1. AlRhS3 in R3c: HSE06 HSE06 band gap 1.62 eV
2. Cl6Fe2Rb in Fm-3m: HSE06 HSE06 band gap 1.52 eV
3. cubic Cl2Eu: HSE06 HSE06 band gap 3.60 eV
4. orthorhombic CaVO3 in Pnma: HSE06 HSE06 band gap 1.67 eV
5. Co3O4 in P2/m: HSE06 HSE06 band gap 3.00 eV
6. CoSeO3·H2O in P21: HSE06 HSE06 band gap 4.73 eV
7. CaAu2(CN)4 in C2/m: HSE06 HSE06 band gap 2.75 eV
8. Cs3Co2O5 in P21/m: HSE06 HSE06 band gap 2.59 eV
9. Fe2N4Na3 in Pnma: HSE06 HSE06 band gap 0.00 eV
10. B2EuF2O3 in P31m: HSE06 HSE06 band gap 4.92 eV
11. EuSO4 in I41/a: HSE06 HSE06 band gap 4.33 eV
12. MgMn2Bi2 in P42/nnm: HSE06 HSE06 band gap 0.00 eV
13. CrGaSe3 in P-3m1: HSE06 HSE06 band gap 0.56 eV
14. MgFeMo2O8 in C2/m: HSE06 HSE06 band gap 2.95 eV
15. CrITe2V in Pnma: HSE06 HSE06 band gap 0.70 eV
16. Br2Cu3O4Ra2 in I4/mmm: HSE06 HSE06 band gap 1.79 eV
17. Cl6MgNi2 in C2/m: HSE06 HSE06 band gap 4.47 eV
18. C2MnN2Pt in C2/m: HSE06 HSE06 band gap 0.00 eV
19. MnO4V in I41md: HSE06 HSE06 band gap 1.39 eV
20. CoRh2Se4 in Fd-3m: HSE06 HSE06 band gap 1.19 eV
21. Cl3CrRb in I4/mcm: HSE06 HSE06 band gap 1.79 eV
22. CrMn2O6Ta in R3: HSE06 HSE06 band gap 4.19 eV
23. NiFeAlO4 in P4122: HSE06 HSE06 band gap 2.95 eV
24. thortveitite-type Mn2O7V2: HSE06 HSE06 band gap 2.18 eV [observed: band gap 1.75 eV (beta, monoclinic thortveitite-like, powder, UV-vis diffuse reflectance)]
25. beta-HNiO2: HSE06 HSE06 band gap 1.76 eV [observed: HNiO2 (phase not stated): optical gap 1.75 eV (approximate, n-type, charged electrode material, optical absorption)]
26. CoMoO(PO4) in Imma: HSE06 HSE06 band gap 2.78 eV
27. Cr5O8 in C2/m: HSE06 HSE06 band gap 0.00 eV
28. F12Mn3Na2 in P312: HSE06 HSE06 band gap 2.58 eV
29. MnVO3 in Cmcm: HSE06 HSE06 band gap 3.34 eV
30. F5Fe2KO in P4/mmm: HSE06 HSE06 band gap 4.64 eV
31. CaEu3Se4 in Cmmm: HSE06 HSE06 band gap 0.79 eV
32. F6MnSi in P63/m: HSE06 HSE06 band gap 7.02 eV